Simulation summary

We ran DFT-r2SCAN on Ca3Sn2Te4 (R-3m, no. 166) and found that its mass per unit volume is 4.55 g/cm^3, its signed distance to the hull of all other phases (positive above) is 63 meV atom⁻¹ and its E_coh is 3.70 eV per atom. When KC4 (Pmma, no. 51) is calculated with r2SCAN+rVV10, the formation energy is 0.0 eV per atom. When SiC (P42/mnm, no. 136) is calculated with the study of doping limits (r2SCAN, against HSE06's band edges), the p-type Fermi level limit above E_v is -0.71 eV, the n-type doping limit (E_CBM − E_F) is -1.12 eV and the larger of the n-type and p-type doping limits is -0.71 eV. We ran r2SCAN+D4 on GaTiTe3Cl (P-3m1, no. 164) and found that its mass per unit volume is 4.99 g/cm^3, its signed distance to the hull of all other phases (positive above) is 78 meV atom⁻¹ and its DOS(E_F) is 0.17 per eV per atom. We ran DFT-HSE06 on ZrOSe (P213, no. 198) and found that its computed E_gap is 2.9 eV. We ran r2SCAN+U+rVV10 on Cu2AlSi4O11(OH) (P1, no. 1) and found that its shear modulus μ is 35 GPa and its modulus of elasticity in tension is 86 GPa. When ZnV3O8 (Ima2, no. 46) is calculated with r2SCAN+U, the mean atomic volume is 12 Å³ per atom. As measured, ZnV3O8 (Iba2) has a volume of 12.44 Å³/atom (diffraction). We ran DFT-r2SCAN on the (100) surface of chopinite Mg3(PO4)2 (P21/c) and found that its specific surface energy is 0.7 J m⁻². When Th2CuAu3 (P6/mmm, no. 191) is calculated with DFT-PBEsol, the mass per unit volume is 14.58 g/cm^3, the signed distance to the hull of all other phases (positive above) is 5 meV atom⁻¹ and the DOS(E_F) is 0.60 per eV per atom. We ran DFT-r2SCAN on SnSeS (P3m1, no. 156) and found that its formation energy is -0.4 eV per atom. We ran r2SCAN+rVV10 on the (041) surface of K2Ba9Sn3O4 (Cmmm, no. 65) and found that its specific surface energy is 0.6 J m⁻². We ran HSE06, as a correction to r2SCAN on the (100) surface of Ca2LaGa3ZrSi2O14 (C2, no. 5) (against: SiC) and found that its HSE06 ionisation potential (IP) is 8.31 eV and its electron affinity χ calculated with HSE06 is 2.41 eV.